lithium calcium germanate [#121], under biaxial strain of -1.5% in the (001) plane | SevenNet-l3i5 (machine-learned potential) | atomic volume 11.4 Å³ per atom; vs measured: unstrained Li2CaGeO4 (I-42m): volume = 10.89 Å³/atom (diffraction)
CoGe<sub>4</sub>NiPt<sub>2</sub> [#6], uniaxially strained by +1.6% along [100] | vdW-DF-C09 | atomic volume 14.9 Å³ per atom
MgNb<sub>3</sub> [#223], +2% (001) biaxial strain, out-of-plane dimension fixed | PET-OMat-S (machine-learned potential) | E<sub>strain</sub> 11.37 meV per atom | avg. in-plane stress (+ = tension) 4.569 GPa
ordered MoS<sub>1.25</sub>Te<sub>0.75</sub> [#6], uniaxially strained by +3% along [010] | PET-MAD-S 1.6+D3(BJ) (machine-learned potential) | atomic volume 21.1 Å³ per atom
Ca<sub>2</sub>O<sub>6</sub>ScV [#87] | hybrid DFT (HSE06) | computed minimum direct band gap 2.926 eV
SiSSe [P3m1] | r²SCAN+D3(BJ) | atomic volume 19.8 Å³ per atom
RuSi2 [Fm-3m] | DFT-LDA | lowest ω<sub>opt</sub>(Γ) (< 0 if imaginary) 265.6 cm⁻¹
Rb2GeSnIBr5 [Pmmm] | optB86b-vdW (remark: doubtful: so small a gap may close between the k-points) | computed band-gap energy 0.07 eV